Benchmark for BaFe2(P2O7)2 (C2/c)

### Volume
| source | value | notes |
|---|---|---|
| r2SCAN+U | 12.55 Å³/atom | calculated |
| measured | 12.44 Å³/atom | 298 K, diffraction |